crystal; space group; case; functional; remark; result; observed
In4SbBi3; #38; -0.8% uniaxial strain along [010]; DFT (PBEsol); -; "longest Sb–X distance (X = first-shell neighbor) 3.042 angstrom; mean strain normal to the load axis 0.352 %"; -
Zn2SSe; P3m1; -0.75% uniaxial strain along [11-20]; Stillinger-Weber (force field); without LO-TO splitting; maximum zone-center phonon frequency (no LO-TO splitting) 447 cm^-1; -
CuLi4AsF3; #191; -; PET-MAD-S 1.6 (machine-learned potential); -; volume per atom 12.7 A^3/atom; -
Cd2Zn6S7Se; P3m1; -; DFT (PBEsol); -; harmonic average of the effective mass of holes over crystal directions 0.505 m_e; -
CGeSi4; #44; -; DFT (PBEsol); -; computed bandgap energy 0.00 eV; -
HfAl2CaO6; #44; at 8 GPa; PET-OMat-S (machine-learned potential); -; volume per atom 9.8 A^3/atom; -
CoBC; P-6m2; -; DFT (PBE); -; volume per atom 7.8 A^3/atom; -
ZnCd2S2Se; #119; +1% biaxial strain in the (001) plane; PBE0@PBE; -; computed minimum direct band gap 2.735 eV; -
Cs3KAg2Sb2; Pm; -3% biaxial strain in the (001) plane; DFT (PBE); -; computed minimum direct band gap 1.083 eV; -
Ni2TlAl; P4/mmm; -; DFT-LDA; without LO-TO splitting; maximum zone-center phonon frequency (no LO-TO splitting) 251 cm^-1; -
HfNF; #216; -; hybrid DFT (HSE06); -; computed bandgap energy 5.52 eV; -
ZnMnS2; #8; +2% biaxial strain in the (010) plane, other dimensions held; DFT-LDA; -; highest spin moment of any atom 3.877 μ_B; -
CsLuS2O8; C2/m; +1.5% biaxial strain in the (100) plane, other dimensions held; DFT (PBE); -; electron band mass 0.53 m_e; -
rhombohedral Ni3Se2; #155; -1.5% biaxial strain in the (0001) plane; DFT (PBEsol); -; "unit cell dimension a 5.853 angstrom; lattice constant c 7.204 angstrom; mass density 7.785 g/cm3; average nearest-neighbor distance 2.308 angstrom; shortest Se–neighbor distance in the first coordination shell 2.308 angstrom; longest Se–X distance (X = first-shell neighbor) 2.365 angstrom"; "unstrained Ni3Se2 (rhombohedral, R32): density = 7.287 g/cm³ (X-ray density); unstrained Ni3Se2 (α, heazlewoodite type, R32): a = 6.029 Å (X-ray diffraction)"
Cd3PAs; #67; -; DFT (PBEsol); -; near-Fermi-level density of states (DOS, window half-width ≈ 0.2 eV) 0.178 states/eV per atom; -
Co2FeLi3O6; #12; -; PBE+U; -; net magnetic moment μ 0.42 μB per atom; -
ZrGeO4; #125; -; hybrid DFT (HSE06); -; computed minimum direct band gap 5.465 eV; -
Ni2SO6; #136; -; PBE+U; -; formation energy -1.05 eV/atom; -
Fe2Li2PAs; #99; -; DFT (PBE); -; near-Fermi-level density of states (DOS, window half-width ≈ 0.2 eV) 0.567 states/eV per atom; -
SiO2; #181; -0.5% uniaxial strain along [11-20]; DFT (r2SCAN); -; "strain energy per atom 0.192 meV/atom; uniaxial tensile stress (negative in compression) -0.668 GPa"; -
NiCo7Fe2; #156; -; DFT (PBE); -; "near-Fermi-level density of states (DOS, window half-width ≈ 0.2 eV) 1.012 states/eV per atom; spin polarization P close to the Fermi level -62.00 %; highest spin moment of any atom 2.397 μ_B"; -
AlGaNiRu; #99; -1% biaxial strain in the (001) plane; DFT-LDA; -; volume per atom 12.2 A^3/atom; -
In2PBr; #160; -; HSE06@PBE; -; computed minimum direct band gap 1.777 eV; -
Fe4MnB2Ge; #140; -; DFT (PBE); -; net magnetic moment μ 1.09 μB per atom; -
CrBaO3; #221; on the lattice of BaMoO3; hybrid DFT (HSE06); -; computed bandgap energy 0.00 eV; -
SnMn3; #139; +3.6% biaxial strain in the (001) plane, other dimensions held; DFT (PBEsol); -; net magnetic moment μ 0.25 μB per atom; -
SnNbS4; #187; -; r²SCAN+rVV10; -; near-Fermi-level density of states (DOS, window half-width ≈ 0.2 eV) 0.603 states/eV per atom; -
Sr2RuSnO6; I4/m; -; DFT (PBE); -; volume per atom 13.3 A^3/atom; -
PtSnS4; #164; -; DFT-LDA; -; harmonic average of the effective mass of holes over crystal directions 1.361 m_e; -
ZnCdTe2; #115; -0.5% uniaxial strain along [100]; DFT (PBE); -; computed bandgap energy 0.90 eV; -
WSSe; #156; -; SevenNet-l3i5+D3(BJ) (machine-learned potential); -; volume per atom 18.6 A^3/atom; -
Nb2Se3; P21/m; +1.2% uniaxial strain along [100]; GFN1-xTB (tight binding); -; volume per atom 18.3 A^3/atom; unstrained Nb2Se3 (P21/m): volume = 20.02 Å³/atom (diffraction)